Task: estimate the rVV10 result for C4H10N12O8 in C2/c (under 3 GPa).
Answer: effective mass of electrons 7.70 m₀

Task: estimate the DFT-r2SCAN result for NiAs-type magnesium telluride (biaxial ε∥ = +1.5%, (0001) plane).
Answer: effective mass of electrons 0.29 m₀

Q: What does DFT-HSE06 give for Rb2CaSe2O8 in R-3m (-2.25% biaxial strain in the (0001) plane)?
A: The effective mass of electrons is 0.48 m₀.

Task: estimate the DFT-PBEsol result for Ca2K3F7 in I4/mmm.
Answer: effective mass of electrons 0.57 m₀

Task: estimate the rVV10+SOC result for C32H22CuN8O4S4 in P1 (under 2 GPa) (remark: doubtful: the gap is so narrow that the bands may be inverted).
Answer: effective mass of electrons 2.37 m₀

Q: What does r2SCAN+rVV10 give for Bi2FeF8 in C2/m?
A: The effective mass of electrons is 1.22 m₀.

Task: estimate the DFT-r2SCAN result for WZ indium monophosphide (+1.5% shear, axes [0001] and [1-100]).
Answer: effective mass of electrons 0.08 m₀
Measurements on InP (P63mc) find an electron mass of 0.078 m_e (nanostructure, along c, magneto-photoluminescence up to 29 T).

Task: estimate the GLLB-SC result for AlFeNaH6 in P312 (biaxial ε∥ = -0.75%, (0001) plane).
Answer: effective mass of electrons 1.16 m₀

Q: What does DFT (LDA) give for silicon(IV) oxide (SiO2) in P21?
A: The effective mass of electrons is 0.66 m₀.
When SiO2 (amorphous) is measured, the electron mass is 0.5 m_e (film, tunnelling effective mass, thermally grown thin oxide, Fowler-Nordheim tunnelling).

Task: estimate the rVV10 result for RuN3O3Br in P63mc (on the lattice of FeN3O3Br).
Answer: effective mass of electrons 5.98 m₀

Q: What does HSE06+D3 give for C10H10O4Te2 in P-1 (at 1.5 GPa) (remark: doubtful: the cell may not be fully relaxed)?
A: The effective mass of electrons is 1.18 m₀.

Task: estimate the DFT-r2SCAN result for chalcopyrite magnesium silicon diphosphide (uniaxial [110] strain of -4.5%).
Answer: effective mass of electrons 0.34 m₀

Task: estimate the DFT-PBEsol result for LiRbGeF6 in P312.
Answer: effective mass of electrons 0.71 m₀

Q: What does DFT-r2SCAN give for SnLi2MgSe4 in I-4?
A: The effective mass of electrons is 0.35 m₀.

Task: estimate the rVV10 result for C6H3I3 in P212121 (under 1.5 GPa) (remark: doubtful).
Answer: effective mass of electrons 1.81 m₀

Q: What does DFT (LDA) give for molybdenum(IV) selenide (MoSe2) in P-6m2 (under 1 GPa)?
A: The effective mass of electrons is 0.61 m₀.
As measured, MoSe2 (1H monolayer, P63/mmc) has an electron mass of 0.8 m_e (monolayer, temperature dependence of Shubnikov-de Haas oscillation amplitude).

Task: estimate the v2-sregTM result for CuBS2 in P21 (+1.5% uniaxial strain along [001], other dimensions held) (remark: doubtful).
Answer: effective mass of electrons 1.04 m₀

Task: estimate the mTASK result for PbGe2Br6 in C2/m.
Answer: effective mass of electrons 0.59 m₀

Task: estimate the r2SCAN+D4 result for BaAs2O4 in R-3m.
Answer: effective mass of electrons 1.66 m₀

Q: What does DFT-PBEsol give for AlGa2Sb2P in Imm2?
A: The effective mass of electrons is 0.25 m₀.

Q: What does DFT (LDA) give for K2O in P42/mnm?
A: The effective mass of electrons is 0.36 m₀.

Q: What does r2SCAN+D3(BJ) give for C16H4Cl4N4 in P-1 (biaxial ε∥ = +1%, (010) plane) (remark: doubtful)?
A: The effective mass of electrons is 5.60 m₀.

Task: estimate the DFT-r2SCAN result for SnHfGe2O8 in C2/m.
Answer: effective mass of electrons 0.31 m₀

Task: estimate the rVV10 result for C7H8As2O2 in Cc.
Answer: effective mass of electrons 0.84 m₀

Q: What does DFT-PBEsol give for AlIn2B2N5 in R3m?
A: The effective mass of electrons is 0.21 m₀.

Task: estimate the r2SCAN+D3(BJ) result for ordered SnTe0.25S1.75 in P3m1.
Answer: effective mass of electrons 0.44 m₀

Q: What does SCAN+rVV10 give for RaMgSbH in P3m1?
A: The effective mass of electrons is 0.28 m₀.

Task: estimate the HSE06+D3 result for C5H8Te3 in C2/c.
Answer: effective mass of electrons 1.04 m₀

Task: estimate the DFT (LDA) result for helium (He) in Fm-3m (under 4 GPa).
Answer: effective mass of electrons 0.75 m₀

Task: estimate the DFT-r2SCAN result for B4BiAsSb2 in Amm2.
Answer: effective mass of electrons 0.27 m₀

Q: What does DFT-r2SCAN give for CrBO4 in I-4?
A: The effective mass of electrons is 4.62 m₀.

Q: What does LAK give for CrBiBr6 in C2?
A: The effective mass of electrons is 1.74 m₀.